First-principles data

Within r2SCAN+SOC, PtAl₄Ga [P4/mmm, No. 123] is found to have an electronic DOS in a window of about ±0.2 eV centered on the Fermi energy of 0.237 states/eV per atom.

C₁₈H₁₂P₄ [P1̄, No. 2] (at 1 GPa) was studied in rVV10, where its average electron effective mass equals 0.69 m_0.

Within MACE-MPA-0 (machine-learned potential), NbNi5 [F-43m] (remark: without LO-TO splitting) is found to have a top zone-centre optical mode of 400 cm^-1.

Within r2SCAN+rVV10, C12H20CoN2O12 [C2/m] (at 1 GPa) (remark: without LO-TO splitting) is found to have a top zone-centre optical mode of 3517 cm^-1.

Within DFT-PBEsol, GdCoPb₅ [P4/mmm, No. 123] (+2% biaxial strain in the (001) plane, other dimensions held) is found to have an electronic DOS in a window of about ±0.2 eV centered on the Fermi energy of 0.704 states/eV per atom, a largest atomic spin magnetic moment of 6.925 μ_B, an energy relative to the unstrained structure of 7.862 meV atom⁻¹ and an avg. in-plane stress (+ = tension) of 2.410 GPa.

Within LAK, delta-TaN [Fm3̄m, No. 225] (at 7.5 GPa) is found to have an atomic volume of 10.7 Å³ per atom. As measured, TaN (P6/mmm) at ambient pressure has a volume of 11.28 Å³/atom (diffraction).

Within DFT (LDA), KHfTe2 [R3m] is found to have a formation energy of -0.92 eV per atom.

TlS [I4/mcm, No. 140] (on the lattice of TlSe) was studied in DFT-PBEsol, where its lowest q = 0 optical phonon frequency ν_opt (minus sign if imaginary) equals -26.09 cm^-1.

SnGe₂SiTe₈ [P4̄, No. 81] was studied in PBE0-1/3, where its computed direct band gap equals 1.771 eV and its optical transition energy (median) equals 4.688 eV.

Within SevenNet-l3i5 (machine-learned potential), Hg₂CdO₃ [Cmc2₁, No. 36] is found to have an atomic volume of 17.7 Å³ per atom.

ScZn5 [P6/mmm] was studied in DFT (r2SCAN), where its electronic DOS in a window of about ±0.2 eV centered on the Fermi energy equals 0.332 states/eV per atom.

Within PET-OMat-S (machine-learned potential), SrLi₂Pd [Cmcm, No. 63] is found to have a formation energy of -0.34 eV per atom.

AuGaBrI₃ [P1, No. 1] was studied in DFT (LDA), where its atomic volume equals 33.6 Å³ per atom.

Within PET-OMat-S+D3(BJ) (machine-learned potential), ordered AlTe₀.₅Se₀.₅ [P6̄m2, No. 187] is found to have a C44 of 8.34 GPa and a Hill-averaged Poisson ratio of 0.252.

Within DFT (LDA), TaFePt₂ [I4/mmm, No. 139] (spins up-up-down) is found to have an electronic DOS in a window of about ±0.4 eV centered on the Fermi energy of 0.754 states/eV per atom, a DOS spin polarization near E_F of -12.78 %, a largest atomic spin magnetic moment of 2.183 μ_B and an energy referenced to the calculation started from parallel spins of 85.29 meV per Fe atom.

CsTlRuBr₆ [F4̄3m, No. 216] was studied in DFT-PBEsol, where its electronic DOS in a window of about ±0.2 eV centered on the Fermi energy equals 0.621 states/eV per atom, its DOS spin polarization near E_F equals -99.61 % and its largest atomic spin magnetic moment equals 1.333 μ_B.